[DFT (r2SCAN)] Sc2Pd4ZnIn (R-3m), Ag substituting for In, 1 in 4: lattice parameter a = 4.535 Å, lattice parameter c = 22.25 Å, mean distance between the dopant and its 8 nearest neighbours = 2.838 Å, relative change in mean atomic volume = -0.594 %
[DFT (r2SCAN)] Sc4Ag2CuAl (R-3m, no. 166): lattice parameter a = 4.773 Å, lattice parameter c = 23.29 Å
[hybrid DFT (HSE06)] MgSbSe2Br (C2/m, no. 12): lattice parameter a = 13.32 Å, unit-cell parameter b = 3.934 Å, lattice parameter c = 10.26 Å, calculated density = 4.743 g cm⁻³, average nearest-neighbor distance = 2.637 Å, β (conventional cell) = 90.06 degrees
[DFT (r2SCAN)] In3GaAl4As8 (Pm, no. 6), S substituting for As (site 6 of 8), 1 in every 16 substituted: lattice parameter a = 8.218 Å, unit-cell parameter b = 4.153 Å, lattice parameter c = 12.32 Å, mean distance between the dopant and its 4 nearest neighbours = 2.495 Å, relative change in mean atomic volume = -0.118 %
[DFT (r2SCAN)] Mg2Y3Au3In (Cm), Pd substituting for Au (next to 2 In, 4 Mg and 3 Y), 1 in 9: lattice parameter a = 7.639 Å, unit-cell parameter b = 13.05 Å, lattice parameter c = 4.075 Å, mean distance between the dopant and its 9 nearest neighbours = 2.858 Å, relative change in mean atomic volume = -0.428 %
[DFT (r2SCAN)] calcium iridate (Cmcm, no. 63): lattice parameter a = 3.186 Å, unit-cell parameter b = 9.794 Å, lattice parameter c = 7.298 Å, calculated density = 8.174 g cm⁻³, average nearest-neighbor distance = 2.079 Å, average distance between Ir and its 6 nearest neighbours = 2.025 Å [expt.: a = 3.135, b = 9.877, c = 7.296 Å (100 K, diffraction, on the paper's own axes)]
[hybrid DFT (HSE06)] Ba4Hf3O10 (I4/mmm), Sr substituting for Ba (9-fold site), 1 in 8: lattice parameter a = 4.150 Å, lattice parameter c = 29.86 Å, mean distance between the dopant and its 9 nearest neighbours = 2.826 Å, relative change in mean atomic volume = -0.888 %
[DFT (r2SCAN)] MgV4O10 (Amm2, no. 38), Cr substituting for vanadium (8-fold site), dopant: Cr, 25%: lattice parameter a = 11.09 Å, unit-cell parameter b = 3.598 Å, lattice parameter c = 10.07 Å, average distance from the dopant site to its nearest neighbor = 1.545 Å, relative change in mean atomic volume = -0.505 %
[DFT (r2SCAN)] Ba3Sr4 (I4/mmm), Ta substituting for Sr (next to 6 Ba and 8 Sr), 1 in 20: lattice parameter a = 4.941 Å, lattice parameter c = 33.13 Å, mean distance between the dopant and its 14 nearest neighbours = 4.233 Å, relative change in mean atomic volume = -3.368 %
[DFT (r2SCAN)] V3Mo3Si2 (R32, no. 155), Sb substituting for Si, 1 in every 8 substituted: lattice parameter a = 6.795 Å, lattice parameter c = 8.318 Å, mean distance between the dopant and its 12 nearest neighbours = 2.753 Å, relative change in mean atomic volume = 1.824 %
[DFT (r2SCAN)] Mg2ScAs2 (P-3m1, no. 164): lattice parameter a = 4.241 Å, lattice parameter c = 6.670 Å, calculated density = 3.890 g cm⁻³, average nearest-neighbor distance = 2.645 Å, average distance between Mg and its 4 nearest neighbours = 2.621 Å
[DFT (PBEsol)] MnFeCo2Ni4 (P4mm, no. 99): lattice parameter a = 3.487 Å, lattice parameter c = 6.995 Å
[DFT (r2SCAN)] K2ZnPo2 (Ibam, no. 72): lattice parameter a = 7.447 Å, unit-cell parameter b = 14.42 Å, lattice parameter c = 7.142 Å
[DFT (r2SCAN)] Sc5BiSe4 (Immm, no. 71): lattice parameter a = 3.943 Å, unit-cell parameter b = 5.600 Å, lattice parameter c = 19.68 Å, calculated density = 5.730 g cm⁻³, average nearest-neighbor distance = 2.739 Å, shortest interatomic distance = 2.700 Å
[DFT (PBEsol)] WMn2Si (Fm-3m, no. 225): lattice parameter a = 5.734 Å, calculated density = 11.34 g cm⁻³, average nearest-neighbor distance = 2.483 Å, shortest interatomic distance = 2.483 Å
[DFT (r2SCAN)] SnGe5 (Cm, no. 8), In substituting for Sn, 1 in every 6 substituted: lattice parameter a = 7.093 Å, unit-cell parameter b = 12.31 Å, lattice parameter c = 6.759 Å, mean distance between the dopant and its 4 nearest neighbours = 2.615 Å, relative change in mean atomic volume = -0.256 %
[DFT (r2SCAN)] Pb2OClI (C2/m), N substituting for O, 1 in 6: lattice parameter a = 6.306 Å, unit-cell parameter b = 13.55 Å, lattice parameter c = 6.584 Å, mean distance between the dopant and its 4 nearest neighbours = 2.413 Å, relative change in mean atomic volume = 0.434 %
[hybrid DFT (HSE06)] wurtz-stannite Ag2CdSiS4, Sn substituting for Si, 1 in every 4 substituted: lattice parameter a = 7.794 Å, unit-cell parameter b = 7.121 Å, lattice parameter c = 6.653 Å, mean distance between the dopant and its 4 nearest neighbours = 2.396 Å, relative change in mean atomic volume = 2.509 %
[DFT (r2SCAN)] TaSSe, nanosheet: lattice parameter a = 3.406 Å, vertical distance between the top and bottom atoms = 3.202 Å
[DFT (PBEsol)] Mn2FeNi (Cm, no. 8): lattice parameter a = 8.890 Å, unit-cell parameter b = 2.443 Å, lattice parameter c = 4.249 Å, calculated density = 9.170 g cm⁻³, average nearest-neighbor distance = 2.389 Å, average distance between Ni and its 12 nearest neighbours = 2.434 Å
[DFT (r2SCAN)] Hf3Ta2Ge3 (P6_3/mcm, no. 193): lattice parameter a = 7.852 Å, lattice parameter c = 5.393 Å
[DFT (PBEsol)] Ni2Ge (P63/mmc): lattice parameter a = 3.972 Å, lattice parameter c = 5.014 Å [expt.: a = 3.95, c = 5.04 Å (NiAs type, composition may deviate from nominal)]
[DFT (r2SCAN)] Zr3O (P6_322, no. 182), Bi substituting for Zr, 1 in every 18 substituted: lattice parameter a = 5.669 Å, lattice parameter c = 5.220 Å, mean distance between the dopant and its 2 nearest neighbours = 2.780 Å, relative change in mean atomic volume = 1.177 %
[DFT (r2SCAN)] YInAlN3 (P2_1, no. 4): lattice parameter a = 6.059 Å, unit-cell parameter b = 5.344 Å, lattice parameter c = 6.065 Å
[DFT (r2SCAN)] stannite copper cadmium germanium selenide (I-42m, no. 121), Ga substituting for Ge, 1 in every 4 substituted: lattice parameter a = 5.751 Å, lattice parameter c = 11.16 Å, mean distance between the dopant and its 4 nearest neighbours = 2.416 Å, relative change in mean atomic volume = -0.082 %
[DFT (r2SCAN)] Sr2Pd5Au5 (Pmmm, no. 47), Ca substituting for Sr (next to 6 Au and 12 Pd), 1 in every 4 substituted: lattice parameter a = 4.488 Å, unit-cell parameter b = 5.507 Å, lattice parameter c = 9.592 Å, mean distance between the dopant and its 18 nearest neighbours = 3.405 Å, relative change in mean atomic volume = -0.882 %
[DFT (r2SCAN)] Ga5AlN3P3 (Cm, no. 8): lattice parameter a = 11.53 Å, unit-cell parameter b = 3.536 Å, lattice parameter c = 9.858 Å
[DFT (r2SCAN)] L10 manganese aluminum: lattice parameter a = 2.714 Å, lattice parameter c = 3.653 Å, calculated density = 5.055 g cm⁻³, average nearest-neighbor distance = 2.649 Å, average distance between Al and its 12 nearest neighbours = 2.671 Å [expt.: a = 2.77, c = 3.54 Å (τ, tetragonally distorted CsCl type); MnAl (τ (L1_0), P4/mmm): density 5.2 g/cm³]
[hybrid DFT (HSE06)] Ga5P4As (I-4m2): lattice parameter a = 3.892 Å, lattice parameter c = 27.51 Å, calculated density = 4.364 g cm⁻³, average nearest-neighbor distance = 2.377 Å, shortest interatomic distance = 2.371 Å
[DFT (r2SCAN)] magnesium orthogermanate (Fd-3m, no. 227), Ag substituting for Mg, 1 in every 16 substituted: lattice parameter a = 8.289 Å, mean distance between the dopant and its 6 nearest neighbours = 2.229 Å, relative change in mean atomic volume = 1.509 %
[DFT (r2SCAN)] HfGe2Si3N8 (R-3m, no. 166): lattice parameter a = 5.727 Å, lattice parameter c = 14.31 Å
[DFT (PBEsol)] FeIn2O4 (I4_1/amd, no. 141), Cu substituting for Fe, 1 in every 4 substituted: lattice parameter a = 6.319 Å, lattice parameter c = 8.949 Å, mean distance between the dopant and its 4 nearest neighbours = 2.072 Å, relative change in mean atomic volume = -0.391 %